Calculated properties

r2SCAN+SOC predicts that V₄ZnC₂Sb (P-6m2) has an energy of formation of -0.4 eV per atom.

PBEsol0 predicts that ZnO (F-43m) (-2.4% uniaxial strain along [001]) has a volume of 12 Å³ per atom. Measurements on unstrained ZnO (P63mc) find a volume of 11.90 Å³/atom (298 K, diffraction).

r²SCAN predicts that BaAu₂PbTe₄ (I222) (lattice fixed to that of BaAu₂GeTe₄) has a density of states within about 0.2 eV of the Fermi level of 0.132 states/eV per atom.

r²SCAN gives InAl₅Sb₆ (C222) an energy of formation of -0.3 eV per atom.